At the optB88-vdW level, the (010) surface of NaNiO2 (Pmmn) (6.8 Å film) shows a total magnetic moment per atom of 0.08 μB/atom.
According to MVS, a neutral palladium vacancy (V$_{Pd}$) (12-fold site) in CaPd$_3$Ge$_2$ (No. 194) (periodic cell with 36 atoms) has a D(E) averaged from about 0.4 eV below to about 0.4 eV above E$_F$ of 0.422 states/eV per atom.
At the r²SCAN level, selenium substituting for germanium (Se$_{Ge}$) in chalcopyrite MgGeAs$_2$ (substitution level 1/8) shows a ΔE$_{sub}$ of 1.99 eV.
Measurements on CdS (wurtzite, P63mc) find a band gap of 2.5 eV (bulk). At the HSE06+SOC level, rocksalt CdS shows a theoretical widest gap in the density of states around E$_F$ of 1.223 eV and a theoretical energy of the lowest unoccupied state relative to the highest occupied state of 1.223 eV.
At the PBEsol level, copper substituting for cadmium (Cu$_{Cd}$) (site 1 of 2) in MgCd$_2$Zn$_3$O$_6$ (No. 6) (substitution level 1/4) shows a ΔE$_{sub}$ of 1.36 eV.
At the PET-OMat-S+D3(BJ) (machine-learned potential) level, Al$_3$Ga$_3$N$_5$P (No. 1) shows a formation energy from the elements of -0.85 eV atom⁻¹.
At the LDA level, InAlSe3 (R3m) shows a formation energy from the elements of -0.66 eV atom⁻¹.
According to r²SCAN, tin substituting for cobalt (Sn$_{Co}$) in Mn$_2$CoAl (No. 216) (substitution level 1/8) has a theoretical energy of the lowest unoccupied state relative to the highest occupied state of 0.000 eV.
At the HSE06 level, EuI2 (Pnma) shows a maximum atom-resolved spin moment of 6.984 μ_B.
According to AM05, FeB$_2$ (No. 194) has a theoretical VBM–CBM gap of 0.00 eV.
According to HSE12s, Ru$_2$NiCu (No. 123) has a D(E) averaged from about 0.4 eV below to about 0.4 eV above E$_F$ of 0.757 states/eV per atom.
As measured, Mg2Ga (P-62c) has a volume of 20.15 Å³/atom (diffraction). According to PET-OMat-S (machine-learned potential), Mg2Ga (P-62m) has an average volume per atom of 20.8 Å³ per atom.
At the rev-vdW-DF2 level, sulfur substituting for selenium (S$_{Se}$) (site 1 of 2) in Pd$_3$Se$_4$ (No. 166) (substitution level 1/16) shows a D(E) averaged from about 0.4 eV below to about 0.4 eV above E$_F$ of 0.399 states/eV per atom.
At the r²SCAN level, the Sc$_5$ZrSb$_6$ (010) surface (No. 12) (film 12.3 angstroms in thickness) shows a surface energy of 1.08 J/m².
According to r2SCAN+D3(BJ), a 2D slab of SbSeO (No. 5) (1-layer-thick film) has a cleavage energy of 0.42 J/m².
According to TM, a neutral carbon vacancy (V$_{C}$) (next to 2 Ta and 4 Ti) in Ti$_5$Ta$_3$C$_4$ (No. 160) (periodic cell with 24 atoms) has a D(E) averaged from about 0.4 eV below to about 0.4 eV above E$_F$ of 0.679 states/eV per atom.
According to TM, a neutral platinum vacancy (V$_{Pt}$) (next to 2 Ag and 10 Pt) in Pt$_7$Ag (No. 225) (32-atom supercell, Ag-rich conditions) (remark: doubtful: it includes the strain energy of another functional's geometry) has an energy of formation of 1.77 eV.
According to r²SCAN, Ir2Co2NiAl5 (P2/m) has an average volume per atom of 12.3 Å³ per atom.
At the r2SCAN+rVV10 level, a Li_i (q = 0) center in AlCl3 (R-3, no. 148) (32-atom host supercell) shows a maximum atom-resolved spin moment of 0.063 μ_B.
At the r²SCAN level, CaSc4Ga5 (P4/mmm) shows an average volume per atom of 19.7 Å³ per atom.
At the PBEsol level, BaSrNH (No. 8) shows a theoretical VBM–CBM gap of 1.81 eV.
At the HSE06 level, Zn8Se3Te5 (Cm) shows a theoretical widest gap in the density of states around E$_F$ of 1.643 eV and a theoretical energy of the lowest unoccupied state relative to the highest occupied state of 1.643 eV.
At the r²SCAN level, cobalt substituting for germanium (Co$_{Ge}$) in kesterite Cu$_2$ZnGeTe$_4$ (substitution level 1/4) shows a unit cell dimension a of 5.998 angstrom, a lattice parameter c of 11.94 angstrom, a ⟨d$_{NN}$⟩ (dopant site, 4-fold coordination) of 2.548 angstrom and a lattice volume change on a per-atom basis of -1.245 %.
According to PBEsol, the Ta$_6$W$_5$Mo (010) surface (No. 71) (film 20.4 angstroms in thickness) has a work function of 4.84 eV.